With r²SCAN+rVV10, we obtain for C23H28N2O5 (C2) a volume of 8.8 Å³ per atom.
Calculations on orthorhombic Cr2MnAl (Immm) with r²SCAN yield a volume of 13.9 Å³ per atom.
With r²SCAN+rVV10, we obtain for monoclinic BaAs3 (C2/m) a volume of 27.4 Å³ per atom.
Calculations on trigonal LiAgPuCl6 (P-31c) with r²SCAN+U yield a volume of 25.0 Å³ per atom.
Calculations on cubic ZrCo4Cu (F-43m) with r²SCAN yield a volume of 12.7 Å³ per atom.
With r²SCAN+U, we obtain for cubic ScPuF6 (Fm-3m) a volume of 20.1 Å³ per atom.
With r²SCAN+rVV10, we obtain for triclinic C14H20N2O3S (P-1) a volume of 8.9 Å³ per atom.
Calculations on CuTe3 (R-3m) with r²SCAN+rVV10 yield a volume of 25.0 Å³ per atom.
With r²SCAN, we obtain for LiTlZrF6 (P-31c) a volume of 17.0 Å³ per atom.
Calculations on cubic RuZn6 (Fm-3m) with r²SCAN yield a volume of 14.9 Å³ per atom.
Calculations on orthorhombic LiTlPu2O8 (Cmmm) with r²SCAN yield a volume of 13.4 Å³ per atom.
With r²SCAN, we obtain for Mg2HfZn6 (Immm) a volume of 16.4 Å³ per atom.
With r²SCAN, we obtain for tetragonal Os3AlSi2 (P4/mmm) a volume of 12.9 Å³ per atom.
Calculations on tetragonal Ba4BiTe2Br (I4/mmm) with r²SCAN+rVV10 yield a volume of 42.8 Å³ per atom.
Experiment gives Na5Ga3F14 (P21/c) a volume of 12.42 Å³/atom (293 K, diffraction). Calculations on monoclinic Na5Ga3F14 (P2_1/c) with r²SCAN yield a volume of 12.2 Å³ per atom.
Calculations on monoclinic FeRh6Ga (C2/m) with r²SCAN yield a volume of 13.6 Å³ per atom.
Calculations on CdWF6 (C2/m) with r²SCAN+U+rVV10 yield a volume of 13.9 Å³ per atom.
Calculations on monoclinic Lu(SeO3)F (P2_1/c) with r²SCAN yield a volume of 13.0 Å³ per atom.
With r²SCAN, we obtain for TiNbCP (P-6m2) a volume of 13.1 Å³ per atom.
With r²SCAN, we obtain for orthorhombic BaIrAl3 (Imma) a volume of 22.2 Å³ per atom.
Calculations on MnAuAl (P4/mmm) with r²SCAN yield a volume of 15.4 Å³ per atom.
Calculations on HfCoGa5 (P4/mmm) with r²SCAN yield a volume of 15.7 Å³ per atom.
With r²SCAN, we obtain for monoclinic AcNF (C2/m) a volume of 16.8 Å³ per atom.
With r²SCAN, we obtain for HfNi3Pt4 (I4/mmm) a volume of 14.1 Å³ per atom.
Calculations on LaAgAu2Ga2 (P-3m1) with r²SCAN yield a volume of 20.6 Å³ per atom.
Calculations on Cd3(TeO3)2Cl2 (C2/m) with r²SCAN+rVV10 yield a volume of 18.5 Å³ per atom.
With r²SCAN, we obtain for Cs2RbEuF6 (P21/c) a volume of 22.9 Å³ per atom.
Calculations on K4UNp3S8 (R-3m) with r²SCAN+rVV10 yield a volume of 27.0 Å³ per atom.
Calculations on tetragonal Sc4IrZn3 (P4/mmm) with r²SCAN yield a volume of 17.9 Å³ per atom.
With r²SCAN+rVV10, we obtain for monoclinic Na2UZr2Se6 (C2/m) a volume of 25.4 Å³ per atom.
With r²SCAN+rVV10, we obtain for La2CuGaSe5 (Cmc21) a volume of 24.3 Å³ per atom.
Calculations on triclinic Li3MnV(PO4)2F2 (P-1) with r²SCAN+U yield a volume of 10.6 Å³ per atom.